Computed values

Calculations on Ca2PtAs2 (C2/m) with GGA-PBEsol yield an average volume per atom of 22 Å³ per atom.
With HSE, we obtain for a neutral Si vacancy (site 4 of 6) in GeSi3 (#156) (32-atom supercell) a computed energy gap between occupied and unoccupied states of 0.000 eV.
Calculations on Ti substituting for In in Y2ScInN4 (Pmm2) (1 in 4) with OFR2 (remark: doubtful) yield a M_tot per cell of 0.277 μB and a max. atomic spin moment ms of 0.095 μB.
Calculations on a neutral O vacancy (site 5 of 5) in gamma-PbGe4O9 (28-atom supercell) with r2SCAN+rVV10 yield a computed widest band gap in the vicinity of the Fermi level of 2.963 eV and a computed energy gap between occupied and unoccupied states of 2.963 eV.
Calculations on a substitutional Na impurity at the Li site in ferroelectric LiTaO3 (substituted fraction x = 1/8) with r²SCAN yield a lattice parameter a of 5.192 Å, a c-axis lattice parameter of 13.78 Å, an average nearest-neighbor distance at the 6-coordinate dopant site of 2.305 Å and an atomic volume change ΔΩ/Ω0 of 2.042 %.
With GGA-PBEsol, we obtain for the (110) surface of CsPbI3 (Cmcm) (9.0 Å film) an IP of 5.6 eV. Experiment gives CsPbI3 (orthorhombic perovskite, Pnma) an ionisation energy of 6.25 eV (film, UPS with fitted band onset).
With r²SCAN, we obtain for Sr6Si2SO (#12) a direction-averaged hole mass mh (harmonic mean) of 0.281 m₀, a polycrystalline shear modulus in the Voigt-Reuss-Hill approximation of 19.24 GPa, a Hill-averaged Young's modulus of 49.89 GPa, a Poisson's ratio (Voigt–Reuss–Hill average) of 0.296, a polycrystalline longitudinal sound velocity of 4.345 km s⁻¹ and a transverse sound velocity vt of the polycrystalline aggregate of 2.337 km s⁻¹.
With SG4, we obtain for a neutral Co self-interstitial in SrCo2GeP (#107) (25-atom supercell) an electronic density of states near the Fermi level (within about 0.4 eV) of 0.637 states/eV per atom.
With MACE-MPA-0 (machine-learned potential), we obtain for ScZrRuFe (#216) (remark: without LO-TO splitting) a top zone-centre optical mode of 234 cm^-1.
With r2SCAN+rVV10, we obtain for CrRu3Al2 (#65) a magnetic moment of 0.2 Bohr magnetons per atom.
With SOGGA11, we obtain for Ni substituting for Zn in Zr3RuZn2 (P-3m1) (1 in 12) a computed energy gap between occupied and unoccupied states of 0.000 eV.
Calculations on PbSnSSe (#160) with HSE yield a computed band gap of 0.4 eV.